| compound | symmetry | system | functional | average volume per atom [A^3/atom] | experimental value |
|---|---|---|---|---|---|
| krypton | P6$_3$/mmc, No. 194 | under an applied pressure of 8 GPa | SevenNet-l3i5+D3(BJ) (machine-learned potential) | 33.1 | - |
| Al$_4$IrRh$_3$ | P4/mmm, No. 123 | - | MS2 | 13.2 | - |
| niccolite (nickel monoarsenide) | - | -1.5% isotropic strain within the (10$\bar{1}$0) plane | r2SCAN meta-GGA | 13.9 | unstrained NiAs (P63/mmc): volume 14.07 Å³/atom (diffraction) |
| copper monoxide | Cmce, No. 64 | - | r2SCAN+rVV10 | 10.0 | CuO (C2/c): volume 9.85 Å³/atom (diffraction) |
| C$_{34}$H$_{44}$ | P$\bar{1}$, No. 2 | under an applied pressure of 1.5 GPa | HSE06+D3 | 7.5 | C34H44 (P-1) at ambient pressure: volume 8.63 Å³/atom (223 K, diffraction) |
| gallium orthotantalate | P$\bar{4}$2$_1$m, No. 113 | - | SevenNet-0 (machine-learned potential) | 11.2 | - |
| Ba$_4$Bi$_2$N$_2$PbSr | Cmmm, No. 65 | - | SevenNet-0 (machine-learned potential) | 33.5 | - |
| BiInSe$_3$ | R3m, No. 160 | - | rVV10 | 28.2 | - |
| Cs$_2$I$_4$O$_2$U | C2/m, No. 12 | - | MACE-MPA-0 (machine-learned potential) | 43.2 | - |
| AuMgPd$_2$ | P4$_2$/mmc, No. 131 | +0.5% axial strain in the [110] direction | r2SCAN meta-GGA | 16.0 | - |
| Ge13SiC2 | Cm | - | r2SCAN+D3(BJ)-ATM | 19.4 | - |
| Al$_4$GeS$_{10}$Zr | Amm2, No. 38 | +1% isotropic strain within the (100) plane | DFT (PBEsol) | 20.8 | - |
| Hf$_2$LaNaO$_6$ | R3, No. 146 | - | SevenNet-0+D3(BJ) (machine-learned potential) | 13.2 | - |
| CdZnSeTe | R3m | - | PBEsol+D3(BJ) | 27.0 | - |
| delafossite silver gallate | R$\bar{3}$m, No. 166 | +1.5% isotropic strain within the (0001) plane | SevenNet-l3i5 (machine-learned potential) | 12.9 | unstrained AgGaO2 (Pna21): volume 13.59 Å³/atom (293 K, diffraction) |
| F$_6$InSrV | P312, No. 149 | - | HSE06 hybrid DFT | 19.3 | - |
| Sc4Te3Se | Cmmm | Imma order with 42% unlike pairs | r2SCAN meta-GGA | 24.3 | - |
| BiLi$_3$Se$_4$ | Cmmm, No. 65 | - | PET-OMAD-S (machine-learned potential) | 20.3 | - |
| HgZnSe2 | Cm | +1.5% uniaxial strain along [11-20] | Stillinger-Weber (force field) | 25.4 | - |
| HfMo$_6$P$_4$ | P$\bar{6}$m2, No. 187 | under an applied pressure of 1.5 GPa | HSEsol | 14.2 | - |
| Ti3V3C4 | P3m1 | - | MACE-MPA-0 (machine-learned potential) | 11.6 | - |
| NbRe3S4Se4 | P-6m2 | - | rev-vdW-DF2 | 19.5 | - |
| LiNi$_5$ | R32, No. 155 | in the ferromagnetic phase | DFT (PBEsol) | 10.4 | - |
| Ga2Se2S | R3m | - | vdW-DF-cx | 22.6 | - |